ZnHg2PbS4 (I-42m); PET-OMAD-S (machine-learned potential); V/N: 25 A^3/atom
NaKRbAs (P63mc), on the lattice of RbKNaSb; HSE06 hybrid DFT; wavenumber of the lowest-lying optical phonon at the Brillouin zone centre (negative if imaginary): 41.68 cm-1
Tl2LaAcS4 (P2/m); LAK (remark: doubtful: it includes the strain energy of another functional's geometry); E_f: -1.8 eV per atom
CuAg2Pt3 (P-3m1), -2% uniaxial strain along [11-20]; PET-MAD-S 1.6 (machine-learned potential) (remark: without LO-TO splitting); highest Γ-point phonon frequency: 234 cm-1
SrPt2Al9 (P6/mmm); DFT-LDA; electronic DOS in a window of about ±0.4 eV centered on the Fermi energy: 0.378 states/eV per atom
HGaO2 (R3m); GLLB-SC; theoretical minimum direct energy gap: 6.621 eV; vs measured: HGaO2 (α, Pnma): optical gap 5.27 eV (direct allowed transition, sol-gel dip-coated film on quartz, UV-VIS absorption)
TlRhTiMg (F-43m); DFT-LDA; second-order elastic constant C44: 52.57 GPa; polycrystalline Poisson's ratio ν (Hill average): 0.428
brookite TiO2 (Pbca), +0.8% uniaxial strain along [001]; r2SCAN meta-GGA (remark: without LO-TO splitting); highest Γ-point phonon frequency: 855 cm-1; vs measured: unstrained TiO2 (rutile, P42/mnm): highest zone-centre phonon 826 cm⁻¹ (single crystal, B2g mode)
Ti2Ni2GeSi (R3m); DFT (PBEsol); E_f: -0.8 eV per atom
NbS (I41md); r2SCAN meta-GGA; electronic DOS in a window of about ±0.2 eV centered on the Fermi energy: 0.547 states/eV per atom; Fermi-surface average of vF: 4.713 10⁵ m/s; direction-averaged ωp: 4.866 eV; intraband plasma energy for polarisation parallel to the basal plane: 5.293 eV; free-carrier plasma energy in the c direction: 3.874 eV; bulk resistivity × MFP, directional mean: 11.38 10⁻¹⁶ Ω m²
CaGeSeO6 (P312); SOGGA11; mean high-frequency relative permittivity: 3.304; directionally averaged long-wavelength refractive index: 1.818; signed birefringence (nε − nω): -0.195
ZrS3 (zirconium trisulphide) (P21/m), +1.5% uniaxial strain along [010]; HISS+SOC; theoretical bandgap energy: 2.5 eV; vs measured: unstrained ZrS3 (P21/m): band gap 1.91 eV
Zn2Ni2NbTi (P-3m1), +2% uniaxial strain along [1-100]; r2SCAN+rVV10; theoretical bandgap energy: 0.0 eV
Al3GaTlAs5 (Imm2); SOGGA; effective mass of electrons: 0.05 m0
SrLa2TiO6 (R-3), on the lattice of CaLa2TiO6; evGW0@r2SCAN; theoretical minimum direct energy gap: 6.130 eV
AlZnSr4 (P4/mmm); PET-OMat-S (machine-learned potential); V/N: 38 A^3/atom
SnZnNiCo (I-4m2), on the lattice of CoNiZnGe; DFT (PBEsol); electronic DOS in a window of about ±0.2 eV centered on the Fermi energy: 0.545 states/eV per atom; Fermi-surface average of vF: 4.579 10⁵ m/s; largest on-site spin moment: 0.000 μB
zinc-blende GaAs (F-43m), +6.75% shear strain between [001] and [110]; DFT (PBEsol); ΔE vs. the undeformed cell: 17.67 meV/atom; shear stress σs: 3.687 GPa
ZnMg5O6 (R32), +1% biaxial strain in the (0001) plane; M06-SX; theoretical minimum direct energy gap: 4.708 eV
HgBeS2 (Cm); HSE06 hybrid DFT; V/N: 19 A^3/atom
Nb3V (Fm-3m); vdW-DF-cx; theoretical bandgap energy: 0.0 eV
Cu2CaP4 (I4/mmm); HSE06 hybrid DFT; theoretical bandgap energy: 0.0 eV
GaAl2AsSb2 (P3m1); PET-OMat-S (machine-learned potential); wavenumber of the lowest-lying optical phonon at the Brillouin zone centre (negative if imaginary): 30.82 cm-1; mean phonon thermal conductivity κph at a temperature of 300 K: 15.00 W/m-K; κL (⊥ c, 300 K): 17.15 W/m-K; lattice thermal conductivity parallel to c (300 K): 10.69 W/m-K; κl,avg (300 K, no isotope scattering): 15.20 W/m-K
AuCuLa10 (I4/mmm); rVV10; electronic DOS in a window of about ±0.4 eV centered on the Fermi energy: 1.472 states/eV per atom